1. LaLuAl2O6 [I-42m], +0.75% biaxial strain in the (001) plane: AM05 calculated smallest direct gap 3.870 eV
2. Gd2TlP2 [Cmc2_1]: PBE+U lattice constant a 3.969 Å, lattice constant b 18.66 Å, lattice constant c 6.601 Å
3. TaW [P4/mmm]: PBE volume 17.3 Å³/atom
4. SrSnS3 [P63/mmc]: PBE formation energy -0.90 eV/atom
5. LiCuTi4S8 [F-43m], uniaxial strain ∥ [111]: -2%: PET-OMAD-S (machine-learned potential) volume 17.4 Å³/atom
6. Sc2InN3 [Immm], -3% strain along the [010] axis, no transverse cell relaxation: PBE (remark: doubtful) hole mass (harmonic mean over directions) 0.502 m_e, energy relative to the unstrained cell 12.13 meV/atom
7. RhNiCu [I4mm], +2% biaxial strain in the (001) plane: PBE (remark: doubtful) strain normal to the (001) plane -3.119 %
8. HfZrN2 [P-6m2], +2.25% equibiaxial strain in (10-10): PBE density of states within about 0.2 eV of the Fermi level 0.283 states/eV per atom
9. Ti4C3N [R-3m], -1% equibiaxial strain in (0001): PBE lattice constant a 3.021 Å, lattice constant c 30.02 Å, density 5.071 g/cm³, mean distance to the nearest neighbour 2.130 Å, shortest distance from C to its first shell of neighbours 2.114 Å, longest distance from C to its first shell of neighbours 2.171 Å
10. Li2MnN2 [P-3m1]: r2SCAN lattice constant a 3.000 Å, lattice constant c 5.303 Å, density 3.891 g/cm³, mean distance to the nearest neighbour 1.944 Å, shortest distance from Li to its first shell of neighbours 1.921 Å, longest distance from Li to its first shell of neighbours 1.921 Å
11. GaAl5As6 [Pmm2], +3% equibiaxial strain in (001), other strain components zero: PBE mean distance to the nearest neighbour 2.532 Å, shortest distance from As to its first shell of neighbours 2.529 Å, longest distance from As to its first shell of neighbours 2.545 Å
12. In2GaAlO6 [P-6m2]: SevenNet-l3i5+D3(BJ) (machine-learned potential) formation energy -2.07 eV/atom
13. h-BN [P6_3/mmc], uniaxial strain ∥ [1-100]: +3%: GW (G0W0@PBE) calculated smallest direct gap 4.995 eV [observed: BN (hexagonal (h-BN), P63/mmc): smallest direct gap = 6.4 eV (film, 300 K, photocurrent spectroscopy)]
14. Ga2Al2SbAs3 [Fmm2], under 2 GPa pressure: PBEsol calculated smallest direct gap 0.753 eV
15. Ga3AlAs3Sb [Cm], +1.6% uniaxial strain along [001], other dimensions held: PBEsol energy relative to the unstrained cell 2.173 meV/atom, uniaxial stress, positive in tension 1.902 GPa
16. In3GaP2As2 [P3m1]: r2SCAN (remark: doubtful: it includes the strain energy of another functional's geometry) formation energy -0.37 eV/atom